Ba3P14 (P21/c): theory against experiment

Volume
- calculated, DFT (r2SCAN): 25.93 Å³/atom
- calculated, r2SCAN+rVV10: 25.02 Å³/atom
- measured: 24.94 Å³/atom (diffraction)